First-principles data

crystal & symmetry & system & method & remark & result & measured \\
\hline
tetragonal YAuZn2Ge & No. 107 & - & OFR2 & - & computed band gap 0.0 eV & - \\
monoclinic Li2YBiTe4 & No. 10 & - & DFT-r2SCAN & - & lowest optical phonon at the zone centre (negative if imaginary) 34.20 cm⁻¹ & - \\
tetragonal Zr2Ge & No. 129 & - & DFT-HSE06 & without LO-TO splitting & top optical phonon 270 cm-1 & - \\
rhombohedral CaPbO3 & No. 148 & keeping the CaSnO3 lattice & DFT-r2SCAN & - & mean distance to the nearest neighbour 2.126 Å; mean distance from the Pb site to its 6 nearest neighbours 2.156 Å & - \\
MgScYAl & F-43m & - & PET-OMAD-S (machine-learned potential) & - & volume 22 Å³/atom & - \\
MgNiGa & I4mm & - & PBEsol+SOC & - & density of states within about 0.2 eV of the Fermi level 0.379 states/eV per atom & - \\
monoclinic HfSn2PtS8 & No. 12 & +1.5% (100) biaxial strain & DFT-HSE06 & without LO-TO splitting & top optical phonon 342 cm-1 & - \\
hexagonal ZrN & No. 189 & - & LAK & doubtful: it includes the strain energy of another functional's geometry & energy of formation -1.5 eV/atom & ZrN (Fm-3m): formation enthalpy = -87 kcal/mol (298 K) \\
hexagonal Sr2Ag3AuAl6 & No. 187 & - & MS-PBEl & - & density of states within about 0.4 eV of the Fermi level 0.296 states/eV per atom; energy of mixing from SrAg2Al3 and SrAu2Al3 in the P6/mmm structure -0.837 meV/atom & - \\
tetragonal WAuNi2 & No. 119 & - & DFT (LDA) & - & computed band gap 0.0 eV & - \\
γ-InSe & - & ε_[1-100] = +1.5%, uniaxial & PBEsol+D3 & - & energy relative to the unstrained cell 1.066 meV/atom; uniaxial stress, positive in tension 0.795 GPa & - \\
trigonal BaMgCu2P2 & No. 164 & -0.5% (11-20) biaxial strain & PET-MAD-S 1.6 (machine-learned potential) & - & volume 18 Å³/atom & - \\
tetragonal LiMg2AlSe4 & No. 82 & - & DFT-PBEsol & without LO-TO splitting & top optical phonon 380 cm-1 & - \\
trigonal InGa3NSb3 & No. 156 & - & DFT-PBEsol & - & volume 25 Å³/atom & - \\
SrZnOS & P63mc & - & DFT-r2SCAN & - & volume 19 Å³/atom & - \\
tetragonal CdIn2GeN4 & No. 121 & - & TASK & - & mean electron mass 0.10 m_e & - \\
trigonal ordered Zn0.25Cd0.75Te & No. 156 & - & DFT (LDA) & - & bulk modulus 49 GPa & - \\
rhombohedral FeGeF6 & No. 148 & - & r2SCAN+rVV10 & doubtful: the run may have ended in a false, metastable or unconverged electronic or spin state & density of states within about 0.2 eV of the Fermi level 0.660 states/eV per atom; spin polarisation near the Fermi level -100 % & - \\
rhombohedral AuCuF6 & No. 148 & applied [0001]–[11-20] shear of +3% & DFT-r2SCAN & doubtful: the gap is so narrow that the bands may be crossed or inverted & computed smallest direct gap 0.335 eV & - \\
Si & C2/m & +1.5% biaxial strain in the (001) plane & SCC-DFTB (tight binding) & - & energy relative to the unstrained cell 4.866 meV/atom; mean in-plane stress, positive in tension 2.419 GPa & - \\
ScGa2AlN4 & P-42m & -2.4% biaxial strain in the (100) plane, other dimensions held & DFT-r2SCAN & - & computed smallest direct gap 3.641 eV & - \\
tetragonal BaHgSbH & No. 129 & keeping the BaHgAsH lattice & mBEEF & doubtful: it relaxed to a cell whose proportions differ from the given one's by over 8% & density of states within about 0.2 eV of the Fermi level 0.110 states/eV per atom & - \\
cubic Cu3AsSe4 & No. 215 & - & PET-OMat-S (machine-learned potential) & - & shear modulus (Hill average) 16.73 GPa; Young's modulus (Hill average) 46.17 GPa; elastic constant C11 79.78 GPa; elastic constant C12 56.25 GPa; elastic constant C44 21.18 GPa; Poisson's ratio (Hill average) 0.380 & Cu3AsSe4 (I-42m): shear modulus = 25.2 GPa (298 K, ultrasound), Young's modulus = 70 GPa (298 K) \\
orthorhombic Ca2MgSbBi & No. 36 & - & DD-PBE0 & - & computed band gap 0.8 eV & - \\
cubic Si4C3Ge & No. 215 & pressurized to 6 GPa & WC+SOC & - & computed band gap 0.0 eV & - \\
cubic Ag3Ge & No. 221 & - & vdW-DF3-opt2 & - & density of states within about 0.2 eV of the Fermi level 0.330 states/eV per atom; mean Fermi velocity 10.05 10⁵ m/s & - \\
rhombohedral Pb3SnSe4 & No. 166 & - & DFT-r2SCAN & without LO-TO splitting & top optical phonon 156 cm-1 & - \\
hexagonal ordered AuZn2Ge0.5Si0.5 & No. 187 & - & SOGGA & doubtful & density of states within about 0.2 eV of the Fermi level 0.432 states/eV per atom & - \\
In4BiSb3 & I4mm & - & rVV10 & - & lowest optical phonon at the zone centre (negative if imaginary) 28.48 cm⁻¹ & - \\
BN & F-43m & +3% shear strain between [110] and [001] & revM11 & - & computed smallest direct gap 15.48 eV & BN (hexagonal layered, P63/mmc): smallest direct gap = 6.36 eV (film, 300 K, photocurrent excitation spectroscopy) \\
Ca2VO3 & C2/m & - & DFT-PBEsol & - & energy of formation -2.6 eV/atom & - \\
triclinic Mn3HgTe4 & No. 1 & ε_[010] = +3%, uniaxial & HSE12s & - & computed band gap 1.9 eV & - \\